Li12As2BiP in Imm2, #44 (-1.2% strain applied along the [010] axis) was studied in DFT (r2SCAN), where its V/N equals 16.5 Å3/atom.
Experimentally, W2B (I4/mcm) at ambient pressure has a volume of 12.26 Å³/atom (diffraction). Within r2SCAN+SOC, W2B in I4/mcm (at 6 GPa) is found to have a V/N of 12.1 Å3/atom.
Re2SSeTe2 in P3m1 was studied in r2SCAN+rVV10, where its V/N equals 22.2 Å3/atom.
Within hybrid DFT (HSE06), beta1-trinickel silicide is found to have a V/N of 10.4 Å3/atom.
Within DFT (r2SCAN), YAu4Ag2 in I4/mmm, #139 is found to have a V/N of 19.4 Å3/atom.
When unstrained Nb2Se3 (P21/m) is measured, the volume is 20.02 Å³/atom (diffraction). Nb2Se3 in P2_1/m, #11 (biaxial ε∥ = +3.6%, (100) plane) was studied in DFT-PBEsol, where its V/N equals 20.3 Å3/atom.
Within r2SCAN+rVV10, HfSnSSe3 in Cm is found to have a V/N of 25.3 Å3/atom.
In the lab, C2H9N11O8 (C2/c) at ambient pressure shows a volume of 9.38 Å³/atom (250 K, diffraction). Within r2SCAN+D3(BJ), C2H9N11O8 in C2/c, #15 (1.5 GPa) is found to have a V/N of 8.5 Å3/atom.
As measured, Mn3PtN (Pm-3m) has a volume of 12.53 Å³/atom (diffraction). Within DFT (LDA), Mn3PtN in P-4m2, #115 is found to have a V/N of 10.6 Å3/atom.
Hf3Mn2Ag in P4/mmm, #123 was studied in DFT (LDA), where its V/N equals 16.0 Å3/atom.
Sr3ZnS4 in P4/mmm, #123 was studied in PET-OMat-S+D3(BJ) (machine-learned potential), where its V/N equals 24.6 Å3/atom.
Within EAM (force field), FeCoPtNi5 in Pmm2, #25 is found to have a V/N of 11.2 Å3/atom.
Experimentally, unstrained Ag2O (Pn-3m) has a volume of 17.50 Å³/atom (diffraction). silver oxide (Ag2O) in R-3m, #166 (biaxial ε∥ = +1.2%, (0001) plane) was studied in DFT (r2SCAN), where its V/N equals 14.4 Å3/atom.
Within DFT-PBEsol, Sc4ZrAg5 in P4/mmm, #123 is found to have a V/N of 19.4 Å3/atom.
SrTiH4 in R-3m (at 6 GPa) was studied in DFT-PBEsol, where its V/N equals 9.6 Å3/atom.
Within PET-MAD-S 1.6 (machine-learned potential), Rb2Pb2PAs in P3m1, #156 is found to have a V/N of 34.4 Å3/atom.
Within DFT-PBEsol, YSc2InN4 in Pmmm, #47 is found to have a V/N of 12.4 Å3/atom.
Within optPBE-vdW, PtPdAgIn in Pmmm, #47 is found to have a V/N of 17.3 Å3/atom.
CuAlF6 in P-3, #147 (biaxial ε∥ = -0.8%, (0001) plane) was studied in DFT-PBEsol (remark: doubtful), where its V/N equals 11.0 Å3/atom.
In experiments on unstrained BaIn2O4 (P21/c), the volume is 14.68 Å³/atom (diffraction). BaIn2O4 in P21/m (-1.6% biaxial strain in the (100) plane) was studied in SevenNet-0 (machine-learned potential), where its V/N equals 16.0 Å3/atom.
MgNbPt2 in P4/mmm was studied in DFT (r2SCAN), where its V/N equals 15.8 Å3/atom.
Within rVV10, RuN3O3I in P6_3mc, #186 is found to have a V/N of 20.5 Å3/atom.
In6BAsP2Sb4 in Cm, #8 was studied in DFT (r2SCAN), where its V/N equals 28.6 Å3/atom.
Within vdW-DF, SnZrO3 in Amm2, #38 is found to have a V/N of 15.5 Å3/atom.
Within CHGNet 0.3.0 (machine-learned potential), Ga4AlN2As3 in R3m, #160 (remark: doubtful: it relaxed to a cell whose proportions differ from the given one's by over 8%) is found to have a V/N of 17.9 Å3/atom.
Within SevenNet-0 (machine-learned potential), YAgSn in P6_3mc, #186 (biaxial ε∥ = +3.6%, (0001) plane) is found to have a V/N of 24.8 Å3/atom.
Within DFT (r2SCAN), CuAuAl2Se4 in I-4, #82 (1 GPa) is found to have a V/N of 22.5 Å3/atom.
Y2Cr2C3 in C2/m (+2% biaxial strain in the (001) plane) was studied in DFT-PBEsol, where its V/N equals 13.4 Å3/atom.
Within SOGGA, K2NbBr4I2 in I4/mmm, #139 is found to have a V/N of 33.0 Å3/atom.
dicobalt germanide (Co2Ge) in Pnma, #62 (-0.8% strain applied along the [010] axis) was studied in PET-OMat-S (machine-learned potential), where its V/N equals 11.6 Å3/atom.
When Hg3Bi2S2Cl8 (C2/m) is measured, the volume is 26.40 Å³/atom (293 K, diffraction). Within r2SCAN+D4, Hg3Bi2S2Cl8 in C2/m is found to have a V/N of 26.7 Å3/atom.
LaAu4In2 in I4/mmm, #139 was studied in hybrid DFT (HSE06), where its V/N equals 21.2 Å3/atom.